evGW0@r²SCAN run on Ga4CO4 (space group I-4) finished: calculated energy gap = 4.07 eV
hybrid DFT (HSE06) run on cubic CoGaGe (space group F4̄3m, cubic) finished: heat of formation = 0.03 eV atom⁻¹
DFT (PBEsol) run on cubic V₄Co₄SiGe₃ (space group P4̄3m, cubic), under 16 GPa finished: average volume per atom = 12.4 Å³/atom
DFT (PBEsol) run on TaCo2Ni (space group P4/mmm) (remark: without LO-TO splitting) finished: top zone-centre optical mode = 271 1/cm
hybrid DFT (HSE06) run on monoclinic Ba₆Se₃TeS₂ (space group C2/m, monoclinic), (001)-plane biaxial strain: -3% finished: calculated energy gap = 2.49 eV
DFT (PBEsol) run on orthorhombic Mg₃RhGa₂ (space group Immm, orthorhombic), +2% uniaxial deformation along [100] (remark: without LO-TO splitting) finished: top zone-centre optical mode = 297 1/cm
PET-OMAD-S (machine-learned potential) run on monoclinic Sn₅GeSiC (space group Pm, monoclinic) finished: θ_D from elastic constants = 219.1 K
PET-OMAD-S (machine-learned potential) run on fcc copper, +1% uniaxial deformation along [001] finished: average volume per atom = 11.3 Å³/atom [experiment: unstrained Cu (Fm-3m): volume = 11.60 Å³/atom (diffraction)]
DFT (PBEsol) run on rhombohedral Sc₂CaSnO₆ (space group R3, rhombohedral) finished: low-frequency dielectric constant = 15.7
PET-OMat-S (machine-learned potential) run on CrZnAl2 (space group I-4m2) finished: C44 = 101.0 GPa, ν (Hill average) = 0.299, longitudinal acoustic velocity (polycrystalline average) = 6.517 km s⁻¹, transverse wave speed c_T in a polycrystalline solid = 3.487 km s⁻¹, θ_D from elastic constants = 483.1 K
DFT (r2SCAN) run on SrPbBrCl3 (space group Pmm2) finished: heat of formation = -2.04 eV atom⁻¹
PBEsol+DMFT run on orthorhombic ZrRuNiZn (space group Pmmm, orthorhombic) finished: maximum long-time d-shell magnetic moment in the paramagnetic phase = 0.061 μ_B, largest instantaneous d-electron local moment = 1.419 μ_B, mass enhancement factor = 1.099